Simulation summary

HfS2 [C2/m] | rVV10 (remark: doubtful) | electron band mass: 0.54 m₀
CdCoOS, (100) film, ≈11-Å-thick layer with the outermost Cd substituted by Zn, indices in the ordered crystal's lattice basis | HSE | ionization potential: 6.1 eV
SrGa6 [P4/mmm] | GGA-PBEsol | average DOS within approximately ±0.4 eV of the Fermi level: 0.298 states/eV per atom
La2PbI2 [P-3m1], neutral I vacancy, 35-atom cell, from the pure elements | PBEsol+D3(BJ) (remark: doubtful: it includes the strain energy of another functional's geometry) | formation enthalpy: 3.7 eV
In6P5As [Pm], Te substituting for P (site 2 of 5), 1 in 10 | LDA (remark: doubtful: it includes the strain energy of another functional's geometry) | substitutional energy: 0.7 eV
K2HgSiTe4 [I-42m], Al_{Hg} center, substitution level 1/4 | HSE (remark: doubtful: it includes the strain energy of another functional's geometry) | substitutional energy: -0.1 eV
D03 Fe3Ga | GGA-PBEsol | average DOS within approximately ±0.4 eV of the Fermi level: 0.995 states/eV per atom | spin polarisation of the electronic states near the Fermi level: -24.29 % | maximum local spin moment: 2.410 μB [expt.: ordered moment 1.5 μB (for Fe, 298 K, site A)]
LaZr2Ir2(100) surface [I4/mmm], 4.5 Å thick film | PET-OMAD-S (machine-learned potential) | surface energy: 1.4 J m⁻²
Sc3Pt2Sn3(10-10) surface [P-62m], 19.3 Å thick film | HISS | calculated band gap: 0.0 eV
BaMg2P2 [I4/mmm], neutral Mg vacancy, 45-atom cell, from the pure elements | HSE (remark: doubtful: it includes the strain energy of another functional's geometry) | formation enthalpy: 3.8 eV
Pt3Al [I4/mcm], Ta substituting for Al, 1 in 8 | N12 | average DOS within approximately ±0.4 eV of the Fermi level: 0.533 states/eV per atom
beta-Y2Si2O7 [C2/m], Cr_{Si} center, dopant: Cr, 10% | r²SCAN | M_tot per cell: 2 μB | maximum local spin moment: 1.586 μB
Ca3Pd2 [R-3], La_{Ca} center (14-fold site), substitution level 1/18 | GGA-PBEsol | average DOS within approximately ±0.4 eV of the Fermi level: 0.443 states/eV per atom
HfZr3Se6 [R3] | r²SCAN | average DOS within approximately ±0.4 eV of the Fermi level: 0.449 states/eV per atom | excess enthalpy over a mechanical mixture of R-3 Hf2Se3 and R-3 Zr2Se3: -1.990 meV per atom
V7Rh [Im-3m], Ir_{Rh} center, substitution level 1/4 | r²SCAN+rVV10+SOC | average DOS within approximately ±0.4 eV of the Fermi level: 1.172 states/eV per atom
ZnTe [P42/mnm], (100) surface, 14.8 Å film | LDA | EA: 4.1 eV [expt.: ZnTe (F-43m): electron affinity 3.5 eV (300 K)]
MgAl2O4 [I4_1/amd], Sb_{Al} center, substitution level 1/8 | HSE | substitutional energy: 8.0 eV
Cd7S3SeTe3 [R3m], neutral V_{Te} center (site 3 of 3), 42-atom host supercell, chemical potentials taken from the elemental phases | MACE-MPA-0+D3(BJ) (machine-learned potential) | formation enthalpy: 2.1 eV
CoPS(010) surface [Pmn2_1], 13.1 Å thick film | MACE-MPA-0 (machine-learned potential) | surface energy: 1.2 J m⁻²
LaPt2Zn2 [P4/mmm], neutral Zn interstitial, 30-atom cell, from the pure elements | GGA-PBEsol | formation enthalpy: 0.8 eV
Sc2I3 [C2/m], neutral V_{I} center (site 1 of 3), 30-atom supercell, Sc-rich conditions | LDA (remark: doubtful: it includes the strain energy of another functional's geometry) | formation enthalpy: 1.3 eV
cubic FeZrF6, Ti_{Zr} center, substitution level 1/4 | r²SCAN | M_tot per cell: 16 μB | maximum local spin moment: 3.690 μB
TiAu2 [P4/nmm] | PET-OMat-S (machine-learned potential) | cell volume per atom: 18 Å³ per atom [expt.: TiAu2 (I4/mmm): volume 16.74 Å³/atom (diffraction)]
Li2TlCl3(010) surface [Immm], 10.2 Å thick film | vdW-DF-C09 | surface energy: 0.3 J m⁻²